Simulation summary

crystal	symmetry	case	functional	remark	result	measured
NaC2O2	P21/c, No. 14	neutral Na vacancy, 40-atom cell	HSE	-	calculated widest gap in the density of states around EF 3.508 eV; calculated energy of the lowest unoccupied state relative to the highest occupied state 0.052 eV; net spin magnetic moment per cell 1 μB; largest atomic spin magnetic moment 0.090 μB	-
HgO	P3221	Bi substituting for Hg, 1 in 12	rVV10	-	calculated widest gap in the density of states around EF 0.819 eV; calculated energy of the lowest unoccupied state relative to the highest occupied state 0.000 eV	undoped HgO (montroydite, Pnma): band gap = 1.9 eV
Al7NAs6	R3, No. 146	-	RS-DDH	-	calculated widest gap in the density of states around EF 1.904 eV; calculated energy of the lowest unoccupied state relative to the highest occupied state 1.904 eV	-
BaSrAg2P2	P-3m1	neutral Ba interstitial, 24-atom cell	HSE	-	calculated widest gap in the density of states around EF 0.453 eV; calculated energy of the lowest unoccupied state relative to the highest occupied state 0.000 eV	-
InSc2N3	Pmmm, No. 47	-	GGA-PBEsol	-	calculated widest gap in the density of states around EF 0.660 eV; calculated energy of the lowest unoccupied state relative to the highest occupied state 0.660 eV	-
fluorite NpO2	-	Ta-for-Np substitution, 1 in 8	B3PW91	doubtful	calculated widest gap in the density of states around EF 1.683 eV; calculated energy of the lowest unoccupied state relative to the highest occupied state 0.000 eV	NpO2 (Fm-3m): band gap = 2.85 eV (film, 295 K, optical absorption)
Cd2Hg2SSe3	P3m1	Cl substituting for S, 1 in 4	HSE	-	calculated widest gap in the density of states around EF 0.333 eV; calculated energy of the lowest unoccupied state relative to the highest occupied state 0.000 eV	-
SrCa3Hf4O12	Pm	Sb substituting for Ca (site 2 of 3), 1 in 6	r2SCAN+rVV10	-	calculated widest gap in the density of states around EF 2.240 eV; calculated energy of the lowest unoccupied state relative to the highest occupied state 1.354 eV	-
CdHg3Te4	P-4m2	-	HSE12s	-	calculated widest gap in the density of states around EF 0.340 eV; calculated energy of the lowest unoccupied state relative to the highest occupied state 0.340 eV	-
SC16 GaAs	Pa-3, No. 205	Ca-for-Ga substitution, 1 in 16	HSE	-	calculated widest gap in the density of states around EF 0.207 eV; calculated energy of the lowest unoccupied state relative to the highest occupied state 0.000 eV	GaAs (phase not stated): band gap = 1.42 eV (approximate, undoped)
tetragonal GeO2	-	-	DD-r2SCANH	-	calculated widest gap in the density of states around EF 5.098 eV; calculated energy of the lowest unoccupied state relative to the highest occupied state 5.098 eV	band gap = 4.68 eV (rutile)
GaSc2YN4	Pm, No. 6	-	r2SCAN+rVV10	-	calculated widest gap in the density of states around EF 2.102 eV; calculated energy of the lowest unoccupied state relative to the highest occupied state 2.102 eV	-
CrScMgS4	Imma, No. 74	neutral Cr antisite on the Mg site, 28-atom cell	HSE	-	calculated widest gap in the density of states around EF 1.308 eV; calculated energy of the lowest unoccupied state relative to the highest occupied state 1.308 eV; net spin magnetic moment per cell 16 μB; largest atomic spin magnetic moment 3.456 μB	-
Zn7MgS7Se	P3m1, No. 156	-	HSE	-	calculated widest gap in the density of states around EF 2.830 eV; calculated energy of the lowest unoccupied state relative to the highest occupied state 2.830 eV	-
Zn7SSe6	Imm2, No. 44	neutral S antisite on the Se site (site 2 of 3), 28-atom cell	DD-r2SCANH	-	calculated widest gap in the density of states around EF 2.758 eV; calculated energy of the lowest unoccupied state relative to the highest occupied state 2.758 eV	-
AgRbCsSb	P21/m, No. 11	-	DSH	-	calculated widest gap in the density of states around EF 2.136 eV; calculated energy of the lowest unoccupied state relative to the highest occupied state 2.136 eV	-
NbCl2BrI	Immm	neutral Cu interstitial, 30-atom cell	optB86b-vdW	-	calculated widest gap in the density of states around EF 0.787 eV; calculated energy of the lowest unoccupied state relative to the highest occupied state 0.000 eV	-
InCuSTe	Cc, No. 9	P-for-Te substitution, 1 in 8	r²SCAN	-	calculated widest gap in the density of states around EF 0.487 eV; calculated energy of the lowest unoccupied state relative to the highest occupied state 0.000 eV	-
SiN2	Pa-3, No. 205	Se-for-N substitution, 1 in 16	rev-vdW-DF2+SOC	-	calculated widest gap in the density of states around EF 2.714 eV; calculated energy of the lowest unoccupied state relative to the highest occupied state 0.197 eV	-
Zn8S3Te5	Pm, No. 6	neutral Zn vacancy (site 5 of 8), 32-atom cell	OFR2	-	calculated widest gap in the density of states around EF 0.887 eV; calculated energy of the lowest unoccupied state relative to the highest occupied state 0.000 eV	-
K2TlCl3	Immm	-	r²SCAN	-	calculated widest gap in the density of states around EF 4.391 eV; calculated energy of the lowest unoccupied state relative to the highest occupied state 4.391 eV	-
AuLi5O4	C2/m, No. 12	S-for-O substitution, 1 in 16	DD-PBE0	-	calculated widest gap in the density of states around EF 4.553 eV; calculated energy of the lowest unoccupied state relative to the highest occupied state 4.553 eV	-
AlNaCs2F6	Fm-3m, No. 225	-	PBE0-1/3	-	calculated widest gap in the density of states around EF 10.91 eV; calculated energy of the lowest unoccupied state relative to the highest occupied state 10.91 eV	-
andalusite (Al2SiO5)	-	Cr-for-Al substitution (6-fold site), 1 in 8	r2SCAN0	-	calculated widest gap in the density of states around EF 6.436 eV; calculated energy of the lowest unoccupied state relative to the highest occupied state 6.436 eV; net spin magnetic moment per cell 3 μB; largest atomic spin magnetic moment 2.876 μB	undoped Al2SiO5 (andalusite, Pnnm): band gap = 9.2 eV (300 K, normal-incidence specular reflectance)
tetragonal SiS2	I-42d	Mo substituting for Si, 1 in 8	B1WC	-	calculated widest gap in the density of states around EF 1.431 eV; calculated energy of the lowest unoccupied state relative to the highest occupied state 1.258 eV	-
Bi2Ba5O2	P4/mmm, No. 123	As-for-Bi substitution (12-fold site), 1 in 8	DD-r2SCANH	-	calculated widest gap in the density of states around EF 1.061 eV; calculated energy of the lowest unoccupied state relative to the highest occupied state 1.061 eV	-
anorpiment (As2S3)	P-1	Si substituting for As (site 1 of 4), 1 in 16	rVV10	-	calculated widest gap in the density of states around EF 0.631 eV; calculated energy of the lowest unoccupied state relative to the highest occupied state 0.631 eV	undoped As2S3 (phase not stated): band gap = 2.6 eV
Zn2CdMgO4	I-4m2, No. 119	Ga-for-Cd substitution, 1 in 5	GGA-PBEsol	-	calculated widest gap in the density of states around EF 0.567 eV; calculated energy of the lowest unoccupied state relative to the highest occupied state 0.000 eV	-
cubic TiRb2F6	-	O-for-F substitution, 1 in 24	r²SCAN	-	calculated widest gap in the density of states around EF 3.750 eV; calculated energy of the lowest unoccupied state relative to the highest occupied state 0.000 eV	-
Ge3Si	Pmc21, No. 26	Ga-for-Ge substitution (site 3 of 3), 1 in 24	HSE	-	calculated widest gap in the density of states around EF 0.561 eV; calculated energy of the lowest unoccupied state relative to the highest occupied state 0.000 eV	-
Ga6InP2As5	Cm, No. 8	neutral Ga vacancy (site 6 of 6), 42-atom cell	r2SCAN+D3(BJ)	-	calculated widest gap in the density of states around EF 1.124 eV; calculated energy of the lowest unoccupied state relative to the highest occupied state 0.000 eV	-
α-Bi2Te3	-	-	TM	-	calculated widest gap in the density of states around EF 0.579 eV; calculated energy of the lowest unoccupied state relative to the highest occupied state 0.579 eV	band gap = 0.15 eV (300 K, optical absorption edge)